Simulation summary

| Formula | Symmetry | System | Theory | Result | observed |
|---|---|---|---|---|---|
| Cu1 O3 Ta1 | C2/m | - | DFT (PBEsol) | calculated VBM–CBM gap 1.60 eV | Cu1 O3 Ta1 (R-3c): band gap = 2.23 eV (powder, diffuse reflectance) |
| Co1 Ni5 | P4/mmm | under uniaxial strain of +0.8% in the [110] direction | DFT (PBEsol) | average volume per atom 10.4 A^3/atom | - |
| CaMgPd2Si2 | P-3m1 | - | DFT (r2SCAN) | ρλ along the c-axis 48.04 10⁻¹⁶ Ω m² | - |
| Al1 I3 Na2 | Immm | - | DFT (PBEsol) | bulk elastic modulus 18 GPa | - |